Computed values

According to DFT-LDA, CoNi2Cu2 (space group R3m, rhombohedral) (under an applied pressure of 10 GPa) has a net magnetic moment μ of 0.4 μB per atom.
According to r2SCAN+D3(BJ), ZnCdGaAl3O8 (space group R3m, rhombohedral) has a direction-averaged hole mass mh (harmonic mean) of 1.091 m_e.
According to Tersoff (force field), SiGe (space group Amm2) (-1.2% biaxial strain in the (100) plane) has an E_strain of 3.730 meV/atom and an average of the two in-plane principal stresses (tension taken as positive) of -2.390 GPa.
At the DFT (PBE) level, PbAl2HfO6 (space group P4/mmm, tetragonal) (under an applied pressure of 2 GPa) shows a direction-averaged hole mass mh (harmonic mean) of 0.443 m_e.
According to DFT (PBEsol), NiCo2Si6 (space group Immm, orthorhombic) has a calculated density of 5.059 g/cm³, an average nearest-neighbour interatomic distance of 2.297 Å, a unit-cell parameter a of 3.767 Å, a b of 5.327 Å, a length of lattice vector c of 11.29 Å and a mean Ni-site bond distance (CN = 8) of 2.323 Å.
At the DFT-LDA level, SrAl2TiO6 (space group P4/mmm) (remark: doubtful: it includes the strain energy of another functional's geometry) shows an enthalpy of formation of -3.1 eV/atom.
At the DFT (PBE) level, ZnAl2SiO6 (space group P-6m2) (at 3 GPa) shows a unit-cell parameter a of 3.086 Å, a length of lattice vector c of 12.34 Å, a calculated density of 3.972 g/cm³, an average nearest-neighbour interatomic distance of 1.795 Å and a mean Zn-site bond distance (CN = 3) of 1.782 Å.
According to MACE-MPA-0 (machine-learned potential), Hf2GeSiO8 (space group Cmm2, orthorhombic) (remark: without LO-TO splitting) has a maximum zone-center phonon frequency (no LO-TO splitting) of 829 1/cm.
At the DFT (PBE) level, ReMn5Pt2 (space group P4/mmm) (-3% biaxial strain in the (001) plane) shows a net magnetic moment μ of 0.3 μB per atom.
At the LAK level, In3GaTeSe3 (space group Cm, monoclinic) (+2% [001] uniaxial strain) shows a me* of 0.12 m_e.
At the PET-MAD-S 1.6 (machine-learned potential) level, CsCl-type RuAl (with the lattice vectors of RuGa) (remark: without LO-TO splitting) shows a maximum zone-center phonon frequency (no LO-TO splitting) of 308 1/cm.
According to PET-OMat-S (machine-learned potential), GeSi11 (space group C222, orthorhombic) has an average volume per atom of 16 Å3/atom.
At the r2SCAN meta-GGA level, B1 CsBr shows a computed minimum direct band gap of 4.899 eV. Experiment gives CsBr (Pm-3m) a band gap of 7.3 eV.
At the HSE06@PBE level, In2Ga2SSe3 (space group P3m1, trigonal) (under an applied pressure of 2 GPa) shows a computed band-gap energy of 1.3 eV.
According to SCAN, HfV2Nb2N5 (space group I4mm, tetragonal) has a density of states within about 0.2 eV of the Fermi energy of 0.538 states/eV per atom.
At the DFT (PBEsol) level, SnGeN2 (space group I-42d, tetragonal) shows a unit-cell parameter a of 5.554 Å, a length of lattice vector c of 7.353 Å, a calculated density of 6.425 g/cm³ and an average nearest-neighbour interatomic distance of 2.039 Å.
At the DFT-LDA level, ScInSi2O7 (space group C2) (remark: doubtful: it includes the strain energy of another functional's geometry) shows an enthalpy of formation of -3.1 eV/atom.
At the DFT-LDA level, La3Sn (space group Pm-3m, cubic) shows an average volume per atom of 30 Å3/atom. In experiments on La3Sn (Pm-3m), the volume is 33.65 Å³/atom (diffraction).
According to DFT-LDA, Ni2Cl3Br (space group C2/m, monoclinic) (under biaxial strain of +1% in the (001) plane) (remark: doubtful) has a me* of 1.12 m_e.
According to CHGNet 0.3.0 (machine-learned potential), BaSrTi2O6 (space group Pmm2, orthorhombic) (+0.75% [100] uniaxial strain) has an E_strain of 0.426 meV/atom and a uniaxial normal stress (compression negative) of 1.371 GPa.
At the DFT (PBE) level, WMoO6 (space group Pmm2, orthorhombic) (+3% [100] uniaxial strain) shows a unit-cell parameter a of 3.893 Å, a b of 7.488 Å, a length of lattice vector c of 4.021 Å, a calculated density of 5.325 g/cm³, an average nearest-neighbour interatomic distance of 1.828 Å and a distance from tungsten to the closest atom in its first coordination shell of 1.752 Å.
At the optB88-vdW level, KNbCl6 (space group F-43m, cubic) (remark: doubtful) shows a direction-averaged hole mass mh (harmonic mean) of 1.553 m_e.
At the PBE+D3(BJ) level, Sn3S5Se (space group P3m1, trigonal) (-3% [0001] uniaxial strain) (remark: doubtful) shows a direction-averaged hole mass mh (harmonic mean) of 1.227 m_e.
At the MACE-MPA-0 (machine-learned potential) level, ScLaSi2O7 (space group C2, monoclinic) shows a GH of 56.99 GPa, a polycrystalline Young's modulus (Hill) of 149.6 GPa, a Hill-averaged Poisson ratio of 0.312, a polycrystalline P-wave velocity of 7.165 km/s, a polycrystalline shear wave velocity of 3.743 km/s and a Debye temperature derived from elastic moduli of 529.4 K.